HSE06 hybrid DFT predicts that Zn$_{2}$AuLa$_{3}$ (P4/mmm) (remark: without LO-TO splitting) has a highest zone-center phonon of 118 cm-1. DFT (PBEsol) gives CdHf3N4 (Pm-3m) a density of states within about 0.2 eV of the Fermi level of 0.160 states/eV per atom, a shear modulus (Hill average) of 149.7 GPa, a Young's modulus (Hill average) of 375.2 GPa, an elastic constant C11 of 505.6 GPa, an elastic constant C12 of 127.3 GPa and an elastic constant C44 of 128.0 GPa. DD-r2SCANH gives BaTiN2 (P4/nmm) a calculated band gap of 1.69 eV. HISS predicts that Ga$_{3}$AlTe$_{4}$ (Pm-3m) has a calculated band gap of 0.00 eV. r2SCAN meta-GGA gives TiPbF$_{6}$ (Fm-3m) ([001] axis strained uniaxially by +1.5%) a volume of 20.5 Å³/atom. PET-OMAD-S (machine-learned potential) predicts that silver metaphosphate (C2/m) has a volume of 10.9 Å³/atom. Experimentally, AgPO3 (P21/c) has a volume of 13.11 Å³/atom (diffraction). DFT (PBEsol) gives Sn$_{4}$AuPd (P4/mmm) a formation energy of -0.29 eV/atom. r2SCAN+SOC predicts that Al$_{2}$AgAu$_{2}$La (P-3m1) has a density of states within about 0.2 eV of the Fermi level of 0.460 states/eV per atom. r2SCAN+rVV10 predicts that Sn$_{3}$S$_{5}$Te (P3m1) (remark: without LO-TO splitting) has a highest zone-center phonon of 345 cm-1. r2SCAN meta-GGA predicts that AgZn2GaS4 (I-42m) has a hole mass (harmonic mean over directions) of 0.602 m_e. r2SCAN-L gives ScAlN$_{2}$ (C2/m) (under biaxial strain of +1.5% in the (100) plane) an energy relative to the unstrained cell of 6.820 meV/atom and a mean in-plane stress, positive in tension of 7.761 GPa. DFT-LDA predicts that Sn$_{2}$ZrS$_{3}$Se$_{3}$ (R3) (remark: doubtful: it includes the strain energy of another functional's geometry) has a formation energy of -0.71 eV/atom. DFT-LDA gives Sc$_{2}$CsRbSe$_{4}$ (P-6m2) an elastic Debye temperature of 269.1 K. HSE06 hybrid DFT gives Al$_{3}$GaGd (I4mm) (remark: without LO-TO splitting) a highest zone-center phonon of 372 cm-1. DFT-LDA predicts that 4H-zinc sulfide has a calculated smallest direct gap of 2.195 eV. Experimentally, ZnS (P63mc) has a band gap of 3.85 eV (4H). r2SCAN meta-GGA predicts that CrNb$_{3}$C$_{4}$ (Pm-3m) (under biaxial strain of +1% in the (001) plane) has a density of 7.117 g/cm³, a mean distance to the nearest neighbour of 2.207 Å, a shortest distance from Nb to its first shell of neighbours of 2.207 Å, a longest distance from Nb to its first shell of neighbours of 2.237 Å and a strain normal to the (001) plane of -0.331 %. MACE-MPA-0 (machine-learned potential) gives Cu$_{2}$TaMg (P4/mmm) (same cell size and shape as MgTaRu$_{2}$) (remark: without LO-TO splitting) a highest zone-center phonon of 234 cm-1. HSE06 hybrid DFT gives LaRh2Si2N (I4/mmm) a calculated band gap of 0.00 eV. DFT (PBEsol) gives Heusler TaRu2Al (Fm-3m) a volume of 14.4 Å³/atom. r2SCAN meta-GGA predicts that Mg2ScPb (P4/mmm) (on the lattice of Mg2ScSn) has a density of states within about 0.2 eV of the Fermi level of 0.362 states/eV per atom and a mean Fermi velocity of 6.504 10⁵ m/s. N12 predicts that TlKRb$_{2}$Cl$_{4}$ (P2/m) has an electron effective mass of 0.69 m_e. DFT (PBEsol) predicts that CuRbSe (I4/mmm) (remark: without LO-TO splitting) has a highest zone-center phonon of 333 cm-1. DFT (PBEsol) gives AuNbTi (P4/nmm) ([100] axis strained uniaxially by +2.4%) a lowest optical phonon at the zone centre (negative if imaginary) of 80.85 cm⁻¹. DFT-LDA predicts that CdK$_{2}$GeSe$_{4}$ (I-4) has a formation energy of -0.76 eV/atom.